Calculated properties

Formula  Space group  Case  Functional  Remark  Result  lab value
AgAuCuIn  Pmm2  2 + 2 superlattice  DFT-PBE  -  electronic density of states near the Fermi level (within about 0.4 eV) 0.292 states/eV per atom  -
In3GaAl2Sb3As3  Pmm2  1 + 1 superlattice  MACE-MPA-0 (machine-learned potential)  -  bulk modulus B0 50 GPa  -
ordered ZnSe0.5S0.5  P3m1  superlattice period 2 + 2  DFT (LDA)  -  volume 20.2 A^3/atom  -
ordered Sn0.5Ge0.5Se2  I-4  -  GW (G₀W₀@PBE)  -  theoretical E_gap 2.33 eV  -
TiSe2  I-42d  -  SevenNet-l3i5 (machine-learned potential)  -  volume 33.7 A^3/atom  TiSe2 (P-3m1): volume 21.60 Å³/atom (diffraction)
MnFeNi2  I-4m2  -  DFT-PBEsol  not the ground state  volume 10.3 A^3/atom  -
InGaAl4P2As4  Pmm2  superlattice period 2 + 2  PET-OMAD-S (machine-learned potential)  -  formation energy -0.40 eV/atom  -
stannite Cu2MnSnS4  -  -  RPBE  doubtful: it includes the strain energy of another functional's geometry  formation energy -0.38 eV/atom  -
Li2SrTaNbO7  I4mm  superlattice period 1 + 1  SevenNet-0 (machine-learned potential)  -  formation energy -2.74 eV/atom  -
tetragonal perovskite PbTiO3  -  -  revTPSS  -  mh* (harmonic average over directions) 0.573 m_0  -
Hf2Mo2CN3  P3m1  -  MACE-MPA-0 (machine-learned potential)  -  bulk modulus B0 263 GPa  -
ordered Sn0.5Ge0.5Se  Cm  -  PET-MAD-S 1.6 (machine-learned potential)  -  volume 26.0 A^3/atom  -
MoTe2  -  ultrathin sheet, 2L, parallel orientation, Te eclipsing Te  DFT-HSE06  -  theoretical minimum direct energy gap 1.622 eV  -
Sn2TeSSe2  P2/m  superlattice period 2 + 2  PBE+D3(BJ)  -  volume 26.1 A^3/atom  -
ZrNBr  -  ultrathin sheet, two monolayers stacked with a 180° twist, bromine above bromine  DFT (LDA)  -  CBM depth below vacuum 4.95 eV  -
AlGaPAs  P-4m2  superlattice period 2 + 2  DFT-PBEsol  -  mh* (harmonic average over directions) 0.216 m_0  -